Computed values

triclinic In₂Se₅S (space group P1, #1), +2% uniaxial strain along [001]
functional: DFT (LDA)
lowest optical phonon at the zone centre (negative if imaginary): 33.26 cm⁻¹

monoclinic K₂Tl₃InBr₆ (space group C2, #5), +1.5% biaxial strain in the (001) plane, other dimensions held
functional: DFT-PBEsol
lowest optical phonon at the zone centre (negative if imaginary): 25.90 cm⁻¹
mean electronic relative permittivity: 4.298
long-wavelength refractive index (mean over directions): 2.073

trigonal bismuth oxysulfide (space group P3̄m1, #164)
functional: DFT-r2SCAN
lowest optical phonon at the zone centre (negative if imaginary): 66.84 cm⁻¹

tetragonal NaCuHgSnS₄ (space group I4̄, #82), on the lattice of AgCuHgSnS4
functional: DFT-PBEsol
lowest optical phonon at the zone centre (negative if imaginary): 30.84 cm⁻¹

tetragonal MgAg₂SnSe₄ (space group I4̄2m, #121), +1% biaxial strain in the (100) plane
functional: HSEsol
lowest optical phonon at the zone centre (negative if imaginary): 38.23 cm⁻¹

tetragonal BaLa₂O₂ (space group I4/mmm, #139)
functional: MACE-MPA-0 (machine-learned potential)
lowest optical phonon at the zone centre (negative if imaginary): 38.70 cm⁻¹

orthorhombic Mg₄ZnS₂Se₃ (space group Imm2, #44), +1.5% biaxial strain in the (001) plane, other dimensions held
functional: DFT-PBEsol
lowest optical phonon at the zone centre (negative if imaginary): 51.90 cm⁻¹
mean electronic relative permittivity: 4.927
long-wavelength refractive index (mean over directions): 2.220

tetragonal SrTiSb (space group I4/mmm, #139)
functional: DFT-r2SCAN
lowest optical phonon at the zone centre (negative if imaginary): 79.90 cm⁻¹

rhombohedral HgHfCl₆ (space group R3̄, #148)
functional: PET-OMat-S (machine-learned potential)
lowest optical phonon at the zone centre (negative if imaginary): 26.76 cm⁻¹

triclinic Au₂HPS₄ (space group P1, #1), +1% biaxial strain in the (001) plane
functional: DFT-PBEsol
lowest optical phonon at the zone centre (negative if imaginary): 47.29 cm⁻¹
mean electronic relative permittivity: 6.207
long-wavelength refractive index (mean over directions): 2.491

rhombohedral dimolybdenum carbide (space group R3̄m, #166)
functional: DFT-PBEsol
lowest optical phonon at the zone centre (negative if imaginary): 165.5 cm⁻¹
resistivity from phonons at 300 K (in the basal plane): 11.28 μΩ cm
resistivity from phonons at 300 K (along c): 16.19 μΩ cm
electron-phonon coupling constant λ: 0.457
electrons' mean free path at 300 K: 6.551 nm
measured: Mo2C (Pbcn): electron–phonon coupling constant 0.51 (polycrystal, by McMillan's formula, inverted McMillan formula); Mo2C (hexagonal, P63/mmc): resistivity 97.5 μΩ cm, resistivity 41 μΩ cm (single crystal, along c, approximate, annealed at 2200 C for 4 h)

tetragonal magnesium indium telluride (space group P4̄2m, #111)
functional: BLYP
lowest optical phonon at the zone centre (negative if imaginary): 45.84 cm⁻¹